Compound & Symmetry & Case & expt. & Theory & Remark & Highest-frequency Γ mode without LO–TO splitting [cm-1] \\
\hline
ZrNbN$_2$ & P$\bar{6}$m2 & biaxially strained by +1% in the (0001) plane & - & MACE-MPA-0 (machine-learned potential) & without LO-TO splitting & 624 \\
ZnGe$_2$O$_5$ & Cmcm & - & - & rigid-ion Morse (force field) & without LO-TO splitting & 942 \\
zinc-blende HfC & F-43m & +1.2% uniaxial strain along [111] & - & rev-vdW-DF2 & without LO-TO splitting & 559 \\
CaY & Pm-3m & -2% uniaxial strain along [110] & - & PBE & without LO-TO splitting & 177 \\
CsNaSe & P4/nmm & - & - & PBE & without LO-TO splitting & 180 \\
InAlP2 & P-4m2 & +0.8% uniaxial strain along [001] & - & PBEsol & without LO-TO splitting & 411 \\
CoCd & P$\bar{6}$m2 & - & - & MACE-MPA-0 (machine-learned potential) & without LO-TO splitting & 199 \\
TaNbTe$_8$ & P422 & - & - & PBEsol & without LO-TO splitting & 222 \\
CdZnSSe & Pmm2 & biaxially strained by +2.25% in the (100) plane & - & r2SCAN & without LO-TO splitting & 261 \\
molybdenum diselenide (MoSe$_2$) & - & two-dimensional structure, biaxially strained in plane by +1.5% & - & PBE & without LO-TO splitting & 339 \\
ScNbSn$_4$ & F222 & - & - & PET-OMAD-S (machine-learned potential) & without LO-TO splitting & 254 \\
pyrite-type ruthenium ditelluride & - & - & highest zone-centre phonon = 247 cm⁻¹ (single crystal, 80 K, far-infrared reflectance peak) & AM05 & without LO-TO splitting & 237 \\
HfTaNbN$_3$ & I4mm & - & - & SevenNet-l3i5 (machine-learned potential) & doubtful: it relaxed to a cell whose proportions differ from the given one's by over 8%; without LO-TO splitting & 566 \\
InBNP & P3m1 & at 8 GPa & - & PBE+D3 & without LO-TO splitting & 961 \\
cubic perovskite barium ruthenate & Pm$\bar{3}$m & at a pressure of 4 GPa & BaRuO3 (9-layer polytype, R-3m) at ambient pressure: highest zone-centre phonon = 625 cm⁻¹ (single crystal, 300 K, Raman scattering) & PBE & doubtful; without LO-TO splitting & 482 \\
LaScAl$_2$O$_6$ & I$\bar{4}$2m & - & - & MACE-MPA-0 (machine-learned potential) & without LO-TO splitting & 748 \\
MoSiC$_2$ & P3m1 & biaxially strained by +0.8% in the (0001) plane & - & PBE & without LO-TO splitting & 740 \\
GaAlBi$_2$ & P$\bar{4}$m2 & - & - & PBEsol & without LO-TO splitting & 290 \\
kotulskite (palladium monotelluride) & - & - & - & PET-OMat-S (machine-learned potential) & without LO-TO splitting & 168 \\
RbCdSb & P4/nmm & biaxially strained by +2.4% in the (001) plane & - & PET-OMAD-S+D3(BJ) (machine-learned potential) & without LO-TO splitting & 142 \\
Pb$_2$SnS$_2$Te & Immm & - & - & LDA & without LO-TO splitting & 196 \\
ScNbAs$_2$ & P$\bar{6}$m2 & - & - & PBEsol & without LO-TO splitting & 307 \\
Ni$_3$Cu$_3$Al$_2$ & P$\bar{4}$m2 & - & - & EAM (force field) & without LO-TO splitting & 310 \\
iron monophosphide (FeP) & P6$_3$/mmc & - & - & MACE-MPA-0 (machine-learned potential) & doubtful: it relaxed to a cell whose proportions differ from the given one's by over 8%; without LO-TO splitting & 358 \\